| Formula | Symmetry | Case | Theory | Remark | E_vac − E_VBM [eV] | experiment |
|---|---|---|---|---|---|---|
| ordered Ga0.5Al0.5N | - | (11-20) slab, with a thickness of about 8 Å | RPBE | - | 5.6 | - |
| ScSnSbTe4 | R3m | sheet, 1 layer | LAK | doubtful | 4.3 | - |
| NaInTe2 | I4/mcm | (101) surface, slab thickness = 5.4 Å | PBE0@PBE | - | 5.0 | - |
| GaAlO3 | R-3 | (0001) surface, slab thickness = 4.5 Å | PBE | - | 5.9 | - |
| monoclinic Ga2S3 | Cc | (010) surface, 6.6 Å film | HSE06@PBE | - | 6.8 | - |
| WSTe | P63mc | two-dimensional crystal, 1L | LDA | doubtful | 4.6 | - |
| α-quartz silicon(IV) oxide | P3221 | (0001) surface, slab thickness = 9.1 Å | LDA | - | 8.7 | SiO2 (amorphous): ionisation energy 9.4 eV |
| ZrSnS2Se2 | Pm | two-dimensional crystal, number of layers: 3 | HSE06 | doubtful | 6.5 | - |
| ZrAsBr | P3m1 | two-dimensional crystal, 1L | PBE+D3(BJ) | doubtful | 5.2 | - |
| InOCl | Pmmn | sheet, 1 layer | PBE+D3 | - | 7.7 | - |
| rock-salt SnSe | Fm-3m | (001) surface, 9.0 Å film | RPBE | - | 4.2 | SnSe (orthorhombic (GeS-type, Pnma)): ionisation energy 4.92 eV ((100) face, XPS secondary cut-off) |
| NbVO5 | Cm | (010) surface, slab thickness = 7.4 Å | HSE06 | - | 8.0 | - |
| cubic BAs | F-43m | (110) surface, 20.4 Å film | r2SCAN | - | 5.2 | - |
| HfZr2S6 | P-3m1 | (11-20) surface, 4.7 Å film | PBE | - | 4.9 | - |
| MgAl2N2 | R-3m | (11-20) surface, 4.5 Å film | LDA | - | 3.9 | - |
| ordered Ga0.5Al0.5Sb | R3m | (11-20) surface, slab thickness = 8.8 Å | PBE | - | 4.7 | - |
| GeBiSbSe4 | - | two-dimensional crystal | HSE06 | doubtful | 5.0 | - |
| Sr2TiSnO6 | I4/m | (100) surface, 5.5 Å film | LDA | - | 5.8 | - |
| ordered PbS0.8Te0.2 | C2/m | (010) surface, slab thickness = 4.3 Å | r2SCAN | - | 5.0 | - |
| lead monotelluride (PbTe) | Fm-3m | (110) surface, slab thickness = 9.0 Å | r2SCAN+rVV10 | - | 4.9 | PbTe (Fm-3m): ionisation energy 4.9 eV (photoemission threshold) |
| In3PAsSb | Imm2 | (010) surface, slab thickness = 8.9 Å | PBE+D3(BJ) | - | 4.7 | - |
| zirconium(IV) selenide (ZrSe2) | - | two-dimensional crystal | HSE06@PBE | - | 6.1 | - |
| ZrSiC2 | P63mc | (11-20) surface, slab thickness = 8.2 Å | PBE | - | 3.4 | - |
| ordered Hf0.5Ti0.5S2 | P2/m | two-dimensional crystal, number of layers: 2 | PBE+D3(BJ) | - | 6.0 | - |